1. KCd(NO2)3 (R3): G0W0 from r²SCAN lowest direct E_g^QP (G0W0 from r2SCAN) 5.72 eV, offset of the smallest direct gap above the band gap in G0W0 starting from r2SCAN 0.01 eV
2. monoclinic KP₂SbSe₆ (P2₁), start: r²SCAN: G0W0 from r²SCAN lowest direct E_g^QP (G0W0 from r2SCAN) 2.97 eV, offset of the smallest direct gap above the band gap in G0W0 starting from r2SCAN 0.02 eV
3. tetragonal CLi₂N₂ (I4/mmm), start: r²SCAN: G0W0 from r²SCAN lowest direct E_g^QP (G0W0 from r2SCAN) 6.37 eV, offset of the smallest direct gap above the band gap in G0W0 starting from r2SCAN 0.00 eV
4. CsCl-type ClTl, start: r²SCAN: G0W0 from r²SCAN lowest direct E_g^QP (G0W0 from r2SCAN) 3.64 eV, offset of the smallest direct gap above the band gap in G0W0 starting from r2SCAN 0.00 eV; vs expt.: smallest direct gap = 3.41 eV (CsCl structure, 4.2 K, X6+ to X6-)
5. trigonal AcCaLiN₂ (P3m1): G0W0 from r²SCAN lowest direct E_g^QP (G0W0 from r2SCAN) 2.76 eV, offset of the smallest direct gap above the band gap in G0W0 starting from r2SCAN 0.00 eV
6. tetragonal CdGaInTe₄ (I4̄): G0W0 from r²SCAN lowest direct E_g^QP (G0W0 from r2SCAN) 2.10 eV, offset of the smallest direct gap above the band gap in G0W0 starting from r2SCAN 0.00 eV
7. LiSi6As3 (Cc), start: r²SCAN: G0W0 from r²SCAN lowest direct E_g^QP (G0W0 from r2SCAN) 1.33 eV, offset of the smallest direct gap above the band gap in G0W0 starting from r2SCAN 0.14 eV
8. rhombohedral Cd₃Cl₄S (R3m), start: r²SCAN: G0W0 from r²SCAN lowest direct E_g^QP (G0W0 from r2SCAN) 3.40 eV, offset of the smallest direct gap above the band gap in G0W0 starting from r2SCAN 0.00 eV
9. Cs2V4O11 (Pmm2): G0W0 from r²SCAN lowest direct E_g^QP (G0W0 from r2SCAN) 4.40 eV, offset of the smallest direct gap above the band gap in G0W0 starting from r2SCAN 0.10 eV
10. hexagonal Cl₃In (P6₃/mcm), start: r²SCAN: G0W0 from r²SCAN lowest direct E_g^QP (G0W0 from r2SCAN) 6.17 eV, offset of the smallest direct gap above the band gap in G0W0 starting from r2SCAN 0.08 eV
11. trigonal BrFPd (P3m1): G0W0 from r²SCAN lowest direct E_g^QP (G0W0 from r2SCAN) 2.41 eV, offset of the smallest direct gap above the band gap in G0W0 starting from r2SCAN 0.07 eV
12. orthorhombic H₂O₄RbTa (Pnma): G0W0 from r²SCAN lowest direct E_g^QP (G0W0 from r2SCAN) 5.34 eV, offset of the smallest direct gap above the band gap in G0W0 starting from r2SCAN 0.16 eV
13. orthorhombic K₂Te₃ (Immm), start: r²SCAN: G0W0 from r²SCAN lowest direct E_g^QP (G0W0 from r2SCAN) 1.55 eV, offset of the smallest direct gap above the band gap in G0W0 starting from r2SCAN 0.20 eV
14. LaZnPO (R-3m): G0W0 from r²SCAN lowest direct E_g^QP (G0W0 from r2SCAN) 2.10 eV, offset of the smallest direct gap above the band gap in G0W0 starting from r2SCAN 0.00 eV; vs expt.: LaZnPO (P4/nmm): band gap = 1.5 eV (approximate)
15. monoclinic LaO₆Ra₂Ta (C2/m): G0W0 from r²SCAN lowest direct E_g^QP (G0W0 from r2SCAN) 5.38 eV, offset of the smallest direct gap above the band gap in G0W0 starting from r2SCAN 0.05 eV
16. β-Na₃S₄Sb: G0W0 from r²SCAN lowest direct E_g^QP (G0W0 from r2SCAN) 3.89 eV, offset of the smallest direct gap above the band gap in G0W0 starting from r2SCAN 0.06 eV
17. WOBr4 (I4): G0W0 from r²SCAN lowest direct E_g^QP (G0W0 from r2SCAN) 2.31 eV, offset of the smallest direct gap above the band gap in G0W0 starting from r2SCAN 0.00 eV
18. rhombohedral NaNbO₃ (R3c): G0W0 from r²SCAN lowest direct E_g^QP (G0W0 from r2SCAN) 4.60 eV, offset of the smallest direct gap above the band gap in G0W0 starting from r2SCAN 0.00 eV; vs expt.: NaNbO3 (Pbcm): smallest direct gap = 4.45 eV (295 K, spectroscopic ellipsometry)
19. monoclinic AsK₂SbSe₄ (C2), start: r²SCAN: G0W0 from r²SCAN lowest direct E_g^QP (G0W0 from r2SCAN) 2.42 eV, offset of the smallest direct gap above the band gap in G0W0 starting from r2SCAN 0.13 eV
20. Ba2HoTaO6 (I4/m): G0W0 from r²SCAN (remark: 4f levels left out) lowest direct E_g^QP (G0W0 from r2SCAN) 5.64 eV, offset of the smallest direct gap above the band gap in G0W0 starting from r2SCAN 0.04 eV
21. half-Heusler LiMgP (F4̄3m), start: r²SCAN: G0W0 from r²SCAN lowest direct E_g^QP (G0W0 from r2SCAN) 3.79 eV, offset of the smallest direct gap above the band gap in G0W0 starting from r2SCAN 1.05 eV
22. triclinic F₇PSr (P1̄), start: r²SCAN: G0W0 from r²SCAN lowest direct E_g^QP (G0W0 from r2SCAN) 11.96 eV, offset of the smallest direct gap above the band gap in G0W0 starting from r2SCAN 0.00 eV
23. tetragonal CsI₄Sc (I4̄), start: r²SCAN: G0W0 from r²SCAN lowest direct E_g^QP (G0W0 from r2SCAN) 5.38 eV, offset of the smallest direct gap above the band gap in G0W0 starting from r2SCAN 0.16 eV
24. orthorhombic F₅NaSn₂ (Ccce), start: r²SCAN: G0W0 from r²SCAN lowest direct E_g^QP (G0W0 from r2SCAN) 5.82 eV, offset of the smallest direct gap above the band gap in G0W0 starting from r2SCAN 0.04 eV